NiCu3 in C2/m, (001)-plane biaxial strain: +2.25%, cell clamped out of plane; PBEsol; mean density of states in a window of roughly ±0.2 eV centred on E_F 0.542 states/eV per atom; elastic strain energy 12.55 meV/atom; average in-plane stress (tensile positive) 7.986 GPa
face-centered cubic Au; optB88-vdW; elastic tensor component C44 39.27 GPa; Poisson's ratio (Voigt–Reuss–Hill average) 0.423; polycrystalline longitudinal sound velocity 3.161 km s⁻¹; aggregate shear-wave velocity V_S 1.155 km s⁻¹; Debye temperature (elastic) 148.2 K; vs experiment: C44 = 42 GPa (fcc, 298 K), Poisson's ratio = 0.42 (fcc, as drawn), longitudinal speed of sound = 3240 m/s (293 K, hard-drawn), transverse speed of sound = 1200 m/s (293 K, hard-drawn), Debye temperature = 170 K (fcc, 298 K)
BScN2 in P-4m2; SCAN; cell volume per atom 9.7 A^3/atom
MoReSn2S8 in Pmm2, +0.5% uniaxial strain along [001]; PBE; calculated E_g 0.00 eV
ReWS4 in P-3m1; PBE+D3(BJ) (remark: doubtful); mean density of states in a window of roughly ±0.4 eV centred on E_F 0.451 states/eV per atom
IrCoAl2 in Fm-3m; r2SCAN (remark: without LO-TO splitting); highest-frequency Γ mode without LO–TO splitting 362 cm-1
Li4CaCdGe2 in R-3m, -1% biaxial strain in the (0001) plane; PBE; calculated E_g 0.00 eV
RuCo5 in P2/m, -1% strain applied along the [010] axis; PBE; a-axis length 4.414 angstrom; lattice constant b 2.504 angstrom; c lattice constant 6.203 angstrom; density 9.586 g/cm3; mean nearest-neighbor separation 2.480 angstrom; minimum first-shell coordination distance d_min of Co 2.463 angstrom
L12 Fe3Pt in Pm-3m, +1% strain applied along the [001] axis; LDA; mean density of states in a window of roughly ±0.2 eV centred on E_F 1.376 states/eV per atom; spin polarisation in the vicinity of the Fermi level -12.27 %; maximum local spin moment 2.384 μB; vs experiment: unstrained Fe3Pt (Pm-3m): ordered moment = 2.7 μB (for Fe)
half-Heusler YPtBi, +1% strain applied along the [111] axis; PBE; elastic strain energy 0.738 meV/atom; applied uniaxial stress (σ > 0 for tension) 0.997 GPa
Sn2CGe in Pmn21; PW91; mean density of states in a window of roughly ±0.2 eV centred on E_F 0.076 states/eV per atom
BaGaGeH in P3m1; r2SCAN; minimum optical phonon frequency ω_min at the Γ point (imaginary modes negative) 101.3 cm-1
ordered InAs0.75Sb0.25 in Cm, (001)-plane biaxial strain: +2%, cell clamped out of plane; PBEsol; elastic strain energy 8.217 meV/atom; average in-plane stress (tensile positive) 2.126 GPa
NaLaHf2O6 in Fm-3m; LDA; cell volume per atom 13.2 A^3/atom
Ca2CuO2Br2, 2D form; r2SCAN; mean density of states in a window of roughly ±0.2 eV centred on E_F 0.115 states/eV per atom
ordered KTa0.5Nb0.5O3 in Fm-3m; MACE-MPA-0 (machine-learned potential); shear modulus (VRH average) 107.3 GPa; Young's modulus E in the Hill approximation 265.1 GPa; structural energy difference relative to the Amm2 form 0.82 meV/atom; Poisson's ratio (Voigt–Reuss–Hill average) 0.235; polycrystalline longitudinal sound velocity 7.421 km s⁻¹; aggregate shear-wave velocity V_S 4.367 km s⁻¹
Nb2ZrMoO8 in Pmm2, +3% strain applied along the [010] axis; r2SCAN+rVV10; net magnetization 0.00 μ_B/atom
C54 TiSi2, at p = 1.5 GPa; PBEsol; cell volume per atom 13.7 A^3/atom; vs experiment: TiSi2 (Fddd) at ambient pressure: volume = 14.14 Å³/atom (diffraction)
Sn3CGe2 in Cm; PBEsol; density 5.973 g/cm3; mean nearest-neighbor separation 2.380 angstrom; a-axis length 17.77 angstrom; lattice constant b 4.030 angstrom; c lattice constant 8.200 angstrom; conventional unit-cell parameter β 103.5 degrees
CaTa2O6 in P42/mnm, (100) biaxial strain, ε = +1.6%; PBE; cell volume per atom 13.1 A^3/atom; vs experiment: unstrained CaTa2O6 (Pnma): volume = 12.41 Å³/atom (diffraction)
ordered Sn0.75Ge0.25Se in Pm, (001) biaxial strain, ε = +1%; r2SCAN+rVV10; a-axis length 4.621 angstrom; lattice constant b 4.084 angstrom; c lattice constant 11.32 angstrom; density 5.787 g/cm3; mean nearest-neighbor separation 2.685 angstrom; minimum first-shell coordination distance d_min of Sn 2.732 angstrom
ordered Ge0.5Sn0.5S0.5Se0.5 in R3m, (0001) biaxial strain, ε = +1%; HSE06; calculated E_g 0.32 eV
HfSTe in P-6m2; LDA (remark: doubtful: it includes the strain energy of another functional's geometry); formation energy -1.05 eV/atom
VWSSe3 in P3m1, in the NbWSSe3 lattice; PBEsol; net magnetization 0.13 μ_B/atom
TiCo in R-3m; PBE; cell volume per atom 13.5 A^3/atom
ZrGeTe4 in Cmc21; r2SCAN+D3(BJ); cell volume per atom 29.8 A^3/atom; vs experiment: volume = 29.04 Å³/atom (150 K, diffraction)
ordered Ba0.5Sr0.5Hf0.5Ti0.5O3 in Pmm2; GLLB-SC; calculated minimum direct band gap 5.005 eV
hcp Ag, (0001) biaxial strain, ε = +0.75%; PET-OMat-S (machine-learned potential); cell volume per atom 18.0 A^3/atom; vs experiment: unstrained Ag (P63/mmc): volume = 17.81 Å³/atom (diffraction)
RbCdGeAs2 in P-1, -3.6% strain applied along the [100] axis; PET-MAD-S 1.6 (machine-learned potential); cell volume per atom 27.4 A^3/atom; vs experiment: unstrained RbCdGeAs2 (P-1): volume = 27.30 Å³/atom (173 K, diffraction)
PdPt2 in P-3m1; PBEsol; Fermi-surface average of v_F 3.546 10⁵ m/s; Drude plasma energy ħω_p averaged over directions 7.848 eV; basal-plane Drude plasma energy ħω_p 7.955 eV; Drude ħω_p (c-axis component) 7.631 eV; directionally averaged resistivity–mean free path product 4.011 10⁻¹⁶ Ω m²; product of resistivity and electron mean free path in the ab plane 3.993 10⁻¹⁶ Ω m²
CoCrGe2 in P21, -3% uniaxial strain along [001]; PET-OMat-S (machine-learned potential); elastic strain energy 6.796 meV/atom; applied uniaxial stress (σ > 0 for tension) -5.715 GPa
HfZr5N6 in P2/m, (001) biaxial strain, ε = +2.4%; PBEsol; a-axis length 5.700 angstrom; lattice constant b 3.289 angstrom; c lattice constant 7.719 angstrom; density 8.246 g/cm3; mean nearest-neighbor separation 2.277 angstrom; minimum first-shell coordination distance d_min of Zr 2.279 angstrom